Q: What does r2SCAN+U give for Mo2O3F [Cmcm, orthorhombic]?
A: The bulk modulus B0 is 194 GPa.

Task: estimate the DFT (r2SCAN) result for Ca2Ru2Al intermetallic [Immm, orthorhombic].
Answer: dNN(Ru–Ru) 2.39 angstrom, minimum Ru–Al interatomic distance 2.55 angstrom and minimum Ca–Ru interatomic distance 3.10 angstrom

Task: estimate the r2SCAN+rVV10 shifted to the HSE06 gap result for SrGa4Se7 [Pmn21].
Answer: refractive index in the long-wavelength limit 2.53, electronic contribution to the dielectric constant 6.39, real refractive index (589 nm) 2.71, static electronic birefringence 0.104, optical birefringence at 589 nm 0.130 and Abbe number 10

Task: estimate the DFT (r2SCAN) result for NbPt4 [Imma].
Answer: reflectance at 450 nm 63 %, reflectance at 550 nm 62 %, reflectance at 633 nm 61 % and reflectance at 650 nm 61 %

Task: estimate the r2SCAN+rVV10 result for the rubidium silver gold iodide Rb2AgAu3I8 [C2/c, monoclinic].
Answer: average volume per atom 36 Å^3/atom
Measurements on it find a volume of 36.73 Å³/atom (diffraction).

Task: estimate the r2SCAN+rVV10 shifted to the HSE06 gap result for ZnInGaTe2Se2 [P1, triclinic].
Answer: calculated offset of the absorption onset above the band gap 0.10 eV, direct absorption edge (α = 10 μm⁻¹) 2.74 eV, α_direct at λ = 589 nm 1.7 per μm and ideal solar cell efficiency η (thickness L = 0.5 μm, direct absorption) 21.1 %

Q: What does DFT (r2SCAN) give for the strontium gold silicide Sr3Au4Si2 [C2/m, monoclinic]?
A: The volume-normalised absorption cross-section of a small spherical particle in water over 400–700 nm is 32 μm²/μm³ and the volume-normalised absorption cross-section of a small spherical particle in water over 700–1350 nm is 4.9 μm²/μm³.

Task: estimate the DFT (r2SCAN) result for the barium palladium boride BaPd4B [P6/mmm, hexagonal].
Answer: reflectance at 450 nm 48 %, reflectance at 550 nm 49 %, reflectance at 633 nm 45 % and reflectance at 650 nm 46 %